Compound, Space group, Case, Theory, Average volume per atom [Å³ per atom], lab value
monoclinic TaVRe2, P2/m, -, DFT (PBE), 15.3, -
hexagonal AgBa3N, P6_3/mmc, -, PET-OMat-S (machine-learned potential), 36.4, -
orthorhombic Ag2CuSn, Pmm2, pressure: 10 GPa, PET-MAD-S 1.6 (machine-learned potential), 15.8, -
La2FeAlO6, Fm-3m, at 3 GPa, SevenNet-l3i5 (machine-learned potential), 11.3, -
tetragonal AgGaHf2O6, P4/mmm, -, MACE-MPA-0 (machine-learned potential), 13.8, -
orthorhombic SrCaTiSnO6, Pmmm, pressure: 2.5 GPa, DFT (PBE), 12.6, -
BaAu5, P6/mmm, -, DFT (PBEsol), 21.5, volume = 21.23 Å³/atom (diffraction)
trigonal In2Ga3AlAs6, P3m1, -, PET-MAD-S 1.6 (machine-learned potential), 24.7, -
trigonal Ca6Sb3Br2Cl, P31m, -, PET-OMAD-S (machine-learned potential), 34.1, -
rhombohedral Zn7S4Se3, R3m, +1.6% (0001) biaxial strain, DFT (PBEsol), 21.0, -
monoclinic CuZr, Cm, -1% (010) biaxial strain, DFT (PBEsol), 16.7, -
tetragonal CaGaN, P4/nmm, -1.6% (001) biaxial strain, DFT (LDA), 14.7, unstrained CaGaN (P4/nmm): volume = 16.05 Å³/atom (diffraction)